## ordered In₀.₅Al₀.₅S (Ima2, no. 46)
r2SCAN+rVV10 results
ρ: 3.654 g/cm^3
average nearest-neighbor distance: 2.388 Å
a: 6.822 Å
lattice parameter b: 9.053 Å
c: 6.061 Å
minimum distance from In to any other atom: 2.852 Å

## HgMnBr₆ (C2/m, no. 12)
LAK results
magnetization M: 0.38 Bohr magnetons per atom

## Mn₂CoInN (P4/mmm, no. 123), +2% biaxial strain in the (001) plane, other dimensions held
HSE06 results
maximum local spin moment: 3.478 μ_B

## VRu2TiN4 (P3m1)
RPA@r2SCAN results
enthalpy of formation: -0.28 eV per atom

## FePd3Au (Cmcm)
EAM (force field) results
bulk modulus B0: 187 GPa

## C₁₀H₆B₂F₄N₄ (C2/m, no. 12), at 2 GPa
HSE06+D3(BJ) results
cell volume per atom: 9.5 Å3/atom
measured: C10H6B2F4N4 (C2/m) at ambient pressure: volume = 11.02 Å³/atom (295 K, diffraction)

## Cs5CoSeO2 (P4/mmm)
PBEsol results
bulk modulus B0: 21 GPa

## PbCdSnTe3 (P3m1), +1.2% biaxial strain in the (0001) plane
HSEsol results
calculated energy gap: 0.29 eV

## ordered MnIn₀.₅Ga₀.₅ (P4/mmm, no. 123)
PBEsol results
average nearest-neighbor distance: 2.725 Å
a: 3.933 Å
c: 3.772 Å
mean In-site bond distance (CN = 12): 2.744 Å

## MnPtO4 (C2/m)
PBE0 results
calculated energy gap: 2.93 eV

## A15 V₃Al, +1.5% biaxial strain in the (001) plane
PBEsol results
remark: doubtful
strain energy Es: -3.424 meV per atom

## Cd3ZnSeTe3 (P3m1)
Stillinger-Weber (force field) results
single-crystal elastic constant C44: 19.19 GPa
Poisson's ratio from the Hill-averaged bulk and shear moduli: 0.300
polycrystalline longitudinal sound velocity: 3.653 km s⁻¹
transverse elastic wave velocity in the polycrystal: 1.954 km s⁻¹
Debye temperature from elastic constants: 207.1 K

## Ti₄CoPt (P4/mmm, no. 123)
SOGGA results
cell volume per atom: 14.5 Å3/atom

## Ba2WInO6 (Fm-3m), on the lattice of Ba2WAlO6
PBEsol results
bulk modulus B0: 283 GPa

## NbW₂Se₂Te₄ (P3m1, no. 156)
rVV10 results
cell volume per atom: 25.9 Å3/atom

## Co2PtFe4 (I4mm)
EAM (force field) results
remark: doubtful: it relaxed to a cell whose proportions differ from the given one's by over 8%
cell volume per atom: 11.6 Å3/atom

## wurtzite cadmium sulphide (P6₃mc, no. 186)
SevenNet-0 (machine-learned potential) results
cell volume per atom: 26.3 Å3/atom
measured: volume = 25.12 Å³/atom (diffraction)

## Ag₈CuSn₃ (P3m1, no. 156)
r²SCAN results
remark: doubtful
density of states within about 0.4 eV of the Fermi energy: 0.343 states/eV per atom

## CuGaSnSe4 (I-4)
r²SCAN results
calculated smallest direct gap: 0.793 eV

## Ga5P3As2 (C2)
HSEsol results
calculated smallest direct gap: 2.109 eV
50th-percentile optical transition energy: 5.010 eV
measured: GaP0.6As0.4 (alloy, F-43m): smallest direct gap = 2.16 eV (polycrystal, 1e+17 carriers per cm³, 300 K, electroreflectance)

## Mn₂CoPt₂Ni₃ (Amm2, no. 38)
PET-OMat-S (machine-learned potential) results
bulk modulus B0: 155 GPa

## Ag₃TlZrS₄ (P4̄3m, no. 215)
PBEsol results
cell volume per atom: 26.0 Å3/atom

## RbLiH₂Br₂Cl₂ (C2, no. 5), -2.4% uniaxial strain along [010]
HSE06 results
calculated energy gap: 5.63 eV

## GaCoF₆ (R3̄, no. 148)
r²SCAN results
remark: doubtful: the average over energy may be far from the value at the Fermi level itself, and can even change the other way
density of states within about 0.2 eV of the Fermi energy: 0.647 states/eV per atom